When tetragonal Cs2Ag2TiS4 [P4_2/mcm] is calculated with PBE0, the cell volume per atom is 28.6 A^3/atom. Measurements on it find a volume of 27.35 Å³/atom (153 K, diffraction).
We ran BLYP on spinel Sn3N4 [Fd-3m] and found that its cell volume per atom is 14.2 A^3/atom.